First-principles data

ordered InGa<sub>0.5</sub>Al<sub>0.5</sub>O<sub>3</sub> [Cm, #8], (100) plane strained biaxially by -3.6% / PBEsol / theoretical band-gap energy 1.79 eV
In2Al2NAs3 [Pm], +2.4% uniaxial strain along [100] / WC / theoretical band-gap energy 0.00 eV
Cd2SSe [P-6m2], +2.4% biaxial strain in the (0001) plane, other dimensions held / HSE06 / theoretical band-gap energy 0.51 eV
Mo2S2SeTe [P3m1], -2.4% biaxial strain in the (0001) plane / HSE06 / theoretical band-gap energy 0.74 eV
spinel Sn<sub>3</sub>N<sub>4</sub> [Fd-3m, #227] / PBEsol / theoretical band-gap energy 0.49 eV [expt.: band gap = 1.55 eV (γ, spinel)]
ordered Ba<sub>0.75</sub>Sr<sub>0.25</sub>Te [Pm-3m, #221], ε_[110] = +2%, uniaxial / LDA / theoretical band-gap energy 1.72 eV
ZrGeO<sub>4</sub> [I4<sub>1</sub>/a, #88] / HSE06@PBE / theoretical band-gap energy 5.98 eV
Ga2AlN3 [Immm], -1% uniaxial strain along [100] / LDA / theoretical band-gap energy 1.08 eV [expt.: Ga2AlN3 (alloy, P63mc): band gap = 4.09 eV (film, photoluminescence peak)]
MoSiC2 [P63mc], +1% biaxial strain in the (0001) plane / LDA / theoretical band-gap energy 0.00 eV
CrMoO<sub>6</sub>, freestanding sheet, +1% in-plane biaxial strain / r²SCAN (remark: doubtful) / theoretical band-gap energy 1.33 eV
CdSbSnI [Pmmn, #59] / PBEsol / theoretical band-gap energy 0.00 eV
ordered Sr<sub>0.5</sub>Ca<sub>0.5</sub>CuS<sub>2</sub> [P4/mmm, #123] / LAK / theoretical band-gap energy 0.00 eV
La3Sc2InN6 [P3m1] / HSE06 / theoretical band-gap energy 1.42 eV
ordered Sr<sub>0.5</sub>Ca<sub>0.5</sub>NbO<sub>3</sub> [Imm2, #44] / LDA+U / theoretical band-gap energy 0.00 eV
Pb<sub>3</sub>HfTi<sub>2</sub>O<sub>9</sub> [Cmmm, #65], 2 GPa / PBEsol / theoretical band-gap energy 2.02 eV
Ba2ZrPbO6 [P4/mmm] / HSE06@PBE / theoretical band-gap energy 2.76 eV
Cd4As2Se [P-6m2] / HSE03 / theoretical band-gap energy 0.00 eV
CO<sub>2</sub> [P6<sub>2</sub>22, #180] / HSE06@PBE / theoretical band-gap energy 8.51 eV
2H-AuAlO2 [P63/mmc] / AM05 / theoretical band-gap energy 0.75 eV
ZnSnN<sub>2</sub> [R3m, #160], (11-20) plane strained biaxially by +0.75% / PBE / theoretical band-gap energy 0.00 eV
ScInAlN3 [P-3m1] / PBEsol / theoretical band-gap energy 0.92 eV
ordered Cd<sub>0.5</sub>Zn<sub>0.5</sub>O [P3m1, #156], (0001) plane strained biaxially by +3% / LAK / theoretical band-gap energy 0.48 eV
wurtzite ZnS [P63mc], -2% uniaxial strain along [11-20] / HSE06@PBE / theoretical band-gap energy 3.40 eV [expt.: unstrained ZnS (P63mc): band gap = 3.87 eV]
PbS2O5 [P21/c] / HSE06@PBE / theoretical band-gap energy 4.96 eV